compound & space group & system & experiment & theory & remark & net spin moment [μB/atom] \\
\hline
TiFe3Cd2 & P4/mmm & - & - & BLYP & doubtful & 0.82 \\
Co$_3$Ni & No. 221 & at 8 GPa & - & DFT-PBEsol & - & 1.37 \\
GdSiO & R-3m & - & - & DFT-HSE06 & - & 2.33 \\
Cu$_2$CoI$_4$ & No. 42 & - & - & LDA+U & - & 0.00 \\
CaMnF$_6$ & No. 149 & - & - & vdW-DF-cx & - & 0.38 \\
γ′-TiCo$_3$ & - & +1.5% uniaxial strain along [111] & - & TASK & doubtful & 0.70 \\
BaMoSe3 & P63/mmc & at 2 GPa & - & DFT-r2SCAN & - & 0.29 \\
CoPd$_2$Ni$_9$ & No. 139 & I4/mmm order with 56% unlike pairs & - & DFT-PBEsol & - & 0.67 \\
Mn$_3$Sn & No. 194 & - & - & DFT (LDA) & - & 1.08 \\
paramontroseite VO2 & Pnma & -2% uniaxial strain along [001] & - & BEEF-vdW & - & 0.33 \\
iron carbide (Fe$_3$C) & No. 182 & -2.25% biaxial strain in the (0001) plane & unstrained Fe3C (cementite, Pnma): saturation moment per atom 1.2 μB (291 K, average per Fe atom at 18 C) & DFT (LDA) & - & 1.27 \\
Fe2TeS6 & P42/mnm & at 10 GPa & - & DFT (LDA) & - & 0.29 \\
RuCoNi$_2$ & No. 44 & -1.5% uniaxial strain along [001] & - & DFT-r2SCAN & - & 1.02 \\
RuVCoGa & No. 216 & on the lattice of RuFeCoGa & unstrained RuVCoGa (alloy, Pm-3m): saturation moment per atom 0.21 μB (5 K, VSM magnetisation isotherm up to 40 kOe) & DFT (LDA) & - & 0.20 \\
AgMnTiS$_4$ & No. 74 & +1.5% biaxial strain in the (001) plane & - & DFT-HSE06 & - & 0.00 \\
FeIr$_2$ & No. 12 & spins parallel & - & TM & - & 0.78 \\
CrPt2Sn & Fm-3m & - & - & DFT-r2SCAN & not the ground state & 0.99 \\
Fe$_6$Pt$_5$Ni & No. 71 & +2% biaxial strain in the (100) plane, other dimensions held & - & DFT-r2SCAN & - & 1.80 \\
Cu2MnGeS4 & I-42m & +2% biaxial strain in the (001) plane & - & DFT-r2SCAN & - & 0.62 \\
V$_2$InO$_6$ & No. 12 & - & - & optB88-vdW & - & 0.11 \\
Sc$_5$MnPd$_4$ & No. 123 & spins ferromagnetic & - & MS0 & - & 0.20 \\
WFe2Ni & P4/mmm & +1.6% biaxial strain in the (001) plane, other dimensions held & - & DFT-PBEsol & - & 0.44 \\
Ti$_5$Co$_3$ & No. 123 & at 3 GPa & - & DFT (LDA) & doubtful: the result may owe much to the strain of another method's geometry & 0.03 \\
WVSTe$_3$ & No. 156 & on the lattice of WMoSTe3 & - & vdW-DF-cx & - & 0.13 \\
Fe$_2$Ni$_{12}$InGa & No. 139 & - & - & DFT-PBEsol & - & 0.69 \\
europium diselenide (EuSe$_2$) & No. 71 & - & EuSe2 (tetragonal, I4/mcm): saturation moment per atom 2.333 μB (single crystal, in a saturating field, 2 K, isothermal magnetisation) & DFT-PBEsol & - & 2.00 \\
Cs$_2$KVCl$_6$ & No. 225 & - & - & MS2 & - & 0.20 \\
In$_2$PbFeCl$_6$ & No. 148 & -0.8% uniaxial strain along [11-20] & - & DFT-r2SCAN & - & 0.40 \\
CrMn$_2$I$_6$ & No. 12 & +1% biaxial strain in the (001) plane & - & rev-vdW-DF2 & - & 1.55 \\
MnZnSc$_4$Se$_8$ & No. 216 & - & - & DFT-r2SCAN & - & 0.36 \\
ordered MnIn$_{0.5}$Ga$_{0.5}$ & No. 123 & - & - & TM & - & 1.35 \\
ScCo$_2$Sn & No. 123 & P4/mmm order with 67% unlike pairs & ScCo2Sn (Fm-3m): saturation moment per atom 0.255 μB (at 4.2 or 5 K) & DFT-r2SCAN & - & 0.25 \\